First-principles data

crystal  space group  method  result  expt.
LiO4I  I41/a, no. 88  PBEsol+D3  calculated Eg 1.0 eV  -
MgSiAs2  Pna21, no. 33  TPSS  harmonic mean of the directional hole effective masses 0.307 mₑ  -
GaAl3Cd2S8  C2, no. 5  revPBE  calculated Eg 2.8 eV  -
hexagonal diamond Si  P63/mmc  HSE06 hybrid DFT  calculated Eg 1.1 eV  band gap = 1.2 eV (4-layer polytype, optical transmission)